Simulation summary

With r²SCAN, we obtain for Sn₄Sr [Cmcm] a volume of 29.0 Å³/atom. When it is measured, the volume is 28.32 Å³/atom (293 K, diffraction).
Calculations on Ni₂SiP [P2₁/c] with r²SCAN yield a volume of 12.1 Å³/atom.
With r²SCAN, we obtain for Zr2Co4Ga3 [Cmce] a volume of 14.2 Å³/atom.
With r2SCAN+rVV10, we obtain for C₁₂H₁₆N₂O₅S [P1̄] a volume of 9.2 Å³/atom.
With r2SCAN+U, we obtain for Fe₂B₂O₅ [P1] a volume of 10.5 Å³/atom.
Calculations on AlMnLaGe₂ [I4̄m2] with r²SCAN yield a volume of 19.8 Å³/atom.
With r²SCAN, we obtain for TaCoP2 [Pnma] a volume of 13.4 Å³/atom.
Calculations on GdKSe₄ [P4/nbm] with r2SCAN+rVV10 yield a volume of 26.8 Å³/atom.